formula; space group; case; experimental value; theory; result
rhombohedral FrBiBr6; R-3; biaxially strained by +1.5% in the (11-20) plane; -; HSE06 hybrid DFT; calculated smallest direct gap 1.364 eV
AlB2N2P; I-4m2; -1.5% uniaxial strain along [110]; -; DFT-LDA; calculated smallest direct gap 1.261 eV
CsNa4CuO2Se; P4/mmm; -; -; HSE12; "calculated smallest direct gap 2.493 eV; hole mass (harmonic mean over directions) 0.608 m_e; shear modulus (Hill average) 13.16 GPa; Young's modulus (Hill average) 34.80 GPa; elastic constant C11 46.83 GPa; elastic constant C12 31.55 GPa"
orthorhombic Cd3Zn2Se2Te3; Imm2; biaxially strained by +1% in the (010) plane; -; rev-vdW-DF2; calculated smallest direct gap 0.394 eV
SnMgSe2; P63mc; -; -; r2SCAN meta-GGA; calculated smallest direct gap 1.833 eV
zinc-blende InP; F-43m; +1.2% shear strain between [110] and [001]; unstrained InP (F-43m): band gap = 1.35 eV (300 K); HSE06 hybrid DFT; calculated smallest direct gap 1.353 eV
cubic SrPbF6; Fm-3m; -; -; SCAN+rVV10; calculated smallest direct gap 4.556 eV
trigonal O; P3221; -; -; RS-DDH; calculated smallest direct gap 8.898 eV
tetragonal Li2MgH4; I4/mmm; -; -; DFT (PBEsol); calculated smallest direct gap 3.878 eV
tetragonal MgB2GeN4; I-42m; external pressure of 16 GPa; -; HSE06 hybrid DFT; calculated smallest direct gap 4.587 eV
CaMgPO4F; C2/c; +1.12% shear strain between [100] and [010]; -; SCAN+rVV10; calculated smallest direct gap 6.453 eV
monoclinic Na2CaSnSTe3; Cm; biaxially strained by +2% in the (100) plane; -; DFT (PBEsol); calculated smallest direct gap 1.040 eV
tetragonal Ga5P4Sb; I-4; at the lattice parameters of In5P4Sb; -; PBEsol0; calculated smallest direct gap 0.803 eV
rhombohedral BN; -; biaxially strained by +1% in the (0001) plane; BN (hexagonal (layered), P63/mmc): smallest direct gap = 6.42 eV (film, 300 K, photocurrent excitation spectroscopy); rev-vdW-DF2; calculated smallest direct gap 4.636 eV
SrLaAuSTe2; Cmcm; +1.6% biaxial strain in the (001) plane; -; HISS; calculated smallest direct gap 1.692 eV
tetragonal Ga4P2AsSb; P-4m2; -; -; r2SCAN meta-GGA; calculated smallest direct gap 0.851 eV